When Ge3Si4C7 [R3m] is calculated with DFT-PBEsol, the lowest ω_opt(Γ) (< 0 if imaginary) is 88.90 cm^-1, the average electronic part of the relative permittivity is 7.530, the zero-frequency electronic refractive index (directional average) is 2.744 and the birefringence (ne − no) is 0.053.

We ran MACE-MPA-0 (machine-learned potential) on α-ThSi2-type lanthanum digermanide and found that its lowest ω_opt(Γ) (< 0 if imaginary) is 44.05 cm^-1.

We ran HSE06+D3 on ordered AlTeBr₀.₅I₀.₅ [Cm] and found that its lowest ω_opt(Γ) (< 0 if imaginary) is 29.18 cm^-1.

We ran DFT-PBEsol on chalcostibite CuSbS2 [Pnma] (+1.5% uniaxial strain along [100]) and found that its lowest ω_opt(Γ) (< 0 if imaginary) is 32.11 cm^-1, its direction-averaged lattice contribution to the thermal conductivity at room temperature is 3.120 W/(m·K) and its κl,avg (300 K, no isotope scattering) is 3.131 W/(m·K). In the lab, unstrained CuSbS2 (Pnma) shows a thermal conductivity of 1.5 W/(m K) (300 K).

When Ti₃ZnGa₃Ge₂ [P6̄2m] is calculated with MACE-MPA-0 (machine-learned potential), the lowest ω_opt(Γ) (< 0 if imaginary) is 77.98 cm^-1.

We ran DFT-r2SCAN on SrMgS₄ [I222] and found that its lowest ω_opt(Γ) (< 0 if imaginary) is 97.16 cm^-1, its average electronic part of the relative permittivity is 5.299 and its zero-frequency electronic refractive index (directional average) is 2.302.

When orthorhombic potassium niobate (shear strain of +1.12% between the [001] and [100] directions) is calculated with DFT-PBEsol, the lowest ω_opt(Γ) (< 0 if imaginary) is 111.6 cm^-1, the average electronic part of the relative permittivity is 5.512 and the zero-frequency electronic refractive index (directional average) is 2.348. In the lab, unstrained KNbO3 (Amm2) shows an electronic permittivity of 4.69 and a refractive index of 2.23.

We ran DFT-PBEsol on SeO2 [Fdd2] (remark: doubtful: two programs disagree under PBEsol) and found that its lowest ω_opt(Γ) (< 0 if imaginary) is 23.62 cm^-1.